Simulation summary

With PET-OMAD-S (machine-learned potential), we obtain for Au3AgPd4Pt (space group Imm2) a Voigt–Reuss–Hill shear modulus of 47.06 GPa, a Hill Young's modulus EH of 129.9 GPa, a largest normal-mode wavenumber at the simulation cell's Brillouin-zone center of 183.0 cm-1, a mixing energy relative to PtPd4Ag4 and PtPd4Au4 in the I4/mmm structure of -4.466 meV/atom, a Poisson's ratio (Voigt–Reuss–Hill average) of 0.380 and a speed of sound (longitudinal, polycrystalline) of 3.946 km s⁻¹.
Calculations on Nb2AgCuCs4S8 (space group F222) with PET-OMat-S (machine-learned potential) yield a Voigt–Reuss–Hill shear modulus of 7.33 GPa, a Hill Young's modulus EH of 18.95 GPa, a largest normal-mode wavenumber at the simulation cell's Brillouin-zone center of 426.0 cm-1, a mixing energy relative to Cs2AgNbS4 and Cs2CuNbS4 in the Fddd structure of 5.784 meV/atom, a Poisson's ratio (Voigt–Reuss–Hill average) of 0.293 and a speed of sound (longitudinal, polycrystalline) of 2.649 km s⁻¹.
Calculations on Cu2Ag3LiP2S8 (space group C2) with PET-OMat-S+D3(BJ) (machine-learned potential) yield a Voigt–Reuss–Hill shear modulus of 18.32 GPa, a Hill Young's modulus EH of 50.12 GPa, a largest normal-mode wavenumber at the simulation cell's Brillouin-zone center of 514.4 cm-1, a mixing energy relative to Ag2CuPS4 and Li2CuPS4 in the Aem2 structure of -5.694 meV/atom, a Poisson's ratio (Voigt–Reuss–Hill average) of 0.368 and a speed of sound (longitudinal, polycrystalline) of 4.528 km s⁻¹.
In the lab, CaWO4 (I41/a) shows a shear modulus of 37.23 GPa (tetragonal, 293 K, Hill average of single-crystal elastic constants), a Young's modulus of 96 GPa, a C11 of 143 GPa (single crystal, 293 K), a C12 of 62.6 GPa (tetragonal, single crystal, 298 K), a C13 of 58.9 GPa (4.2 K, ultrasound velocities) and a C33 of 130.2 GPa (300 K, ultrasound velocities). With r2SCAN, we obtain for CaWO4 (space group I41/a) a Voigt–Reuss–Hill shear modulus of 38.00 GPa, a Hill Young's modulus EH of 99.21 GPa, an elastic constant C11 of 152.5 GPa, an elastic constant C12 of 68.30 GPa, an elastic constant C13 of 48.09 GPa and an elastic constant C33 of 135.7 GPa.